DFT results

We ran r2SCAN+D3(BJ) on RbTaSI4 (space group C2) and found that its volume is 37.4 Å³ per atom.

We ran MS-PBEl on Y2CoPtB (space group P4/mmm) and found that its energy of formation is -0.43 eV per atom.

We ran RS-DDH on CsAuO2 (space group C2/m) and found that its onset of strong absorption (10 per μm) is 5.090 eV, its reflectance at 589 nm is 11.38 %, its refractive index at 589 nm is 2.018, its extinction coefficient at 589 nm is 0.000, its refractive index at 193 nm is 1.845 and its extinction coefficient at 193 nm is 1.300.

We ran r²SCAN on ordered Hf0.75Ti0.25Ir (space group Imm2) ((100) biaxial strain, ε = -1.5%) and found that its volume is 16.4 Å³ per atom.

When Cd2OS (space group P3m1) (pressure: 2 GPa) is calculated with r²SCAN, the lowest optical phonon at the zone centre (negative if imaginary) is 37.41 cm⁻¹.

We ran r²SCAN on ordered Si0.5Ge0.375Sn0.125 (space group Cm) and found that its lowest optical phonon at the zone centre (negative if imaginary) is 38.76 cm⁻¹.

When Sr2AgAu4Sb3 (space group P-4m2) (with the lattice vectors of Ba2AgAu4Sb3) is calculated with optB88-vdW, the density of states within about 0.2 eV of the Fermi level is 0.290 states/eV per atom.

We ran PBEsol on TaNbMoP3 (space group R3) and found that its lowest optical phonon at the zone centre (negative if imaginary) is 169.2 cm⁻¹.

When CaZrB4 (space group P6/mmm) is calculated with rev-vdW-DF2, the density of states within about 0.2 eV of the Fermi level is 0.274 states/eV per atom.

When Sc2AsPO6 (space group R3m) is calculated with HSE06, the calculated band gap is 4.98 eV.

We ran r²SCAN on ordered ZnS0.5Se0.5 (space group P3m1) and found that its lattice constant a is 3.900 Å, its lattice constant c is 6.411 Å, its density is 4.753 g/cm³, its mean distance to the nearest neighbour is 2.364 Å, its shortest distance from Se to its first shell of neighbours is 2.422 Å and its longest distance from Se to its first shell of neighbours is 2.456 Å.

We ran r²SCAN on ScHf5 (space group P-62m) and found that its volume is 22.5 Å³ per atom.

When Zr4MgSn (space group I422) (on the lattice of Zr4AlSn) is calculated with mBEEF, the calculated band gap is 0.00 eV.

When CdLa2N2 (space group I4/mmm) is calculated with r²SCAN, the calculated band gap is 0.00 eV.

When NaYSeTe (space group R3m) is calculated with PET-MAD-S 1.6 (machine-learned potential) (remark: without LO-TO splitting), the top optical phonon is 206 cm⁻¹.

We ran r2SCAN+rVV10 on Hf2ZrS4Se2 (space group Cm) (remark: doubtful) and found that its mean electron mass is 0.60 electron masses.

When BeCdZn2O4 (space group R3m) is calculated with r2SCAN+D3(BJ)-ATM, the hole mass (harmonic mean over directions) is 0.758 m_e.

We ran HSE06 on ordered In0.5Ga0.5P0.25As0.75 (space group Fmm2) and found that its volume is 24.9 Å³ per atom.

When ZnSiAs2 (space group R3m) (at 3 GPa) is calculated with PBEsol, the volume is 20.7 Å³ per atom.

In the lab, CaZnSn (P63mc) shows a volume of 23.86 Å³/atom (diffraction). We ran r²SCAN on CaZnSn (space group C2/m) and found that its volume is 24.0 Å³ per atom.

We ran HSEsol on MnCo (space group Pmma) ((001) biaxial strain, ε = -0.5%) and found that its lowest optical phonon at the zone centre (negative if imaginary) is 168.4 cm⁻¹.

When VW (space group Fd-3m) ((111) biaxial strain, ε = +1.5%) is calculated with r²SCAN (remark: without LO-TO splitting), the top optical phonon is 290 cm⁻¹.

When Na2InAsI6 (space group R3) is calculated with PBEsol, the hole mass (harmonic mean over directions) is 0.139 m_e, the shear modulus (Hill average) is 5.91 GPa, the Young's modulus (Hill average) is 15.82 GPa, the elastic constant C11 is 22.50 GPa and the elastic constant C12 is 12.01 GPa.

When TiVB4 (space group P6/mmm) (SL with (m, n) = (1, 1)) is calculated with r²SCAN, the resistivity times mean free path, ρλ (along c) is 10.41 10⁻¹⁶ Ω m².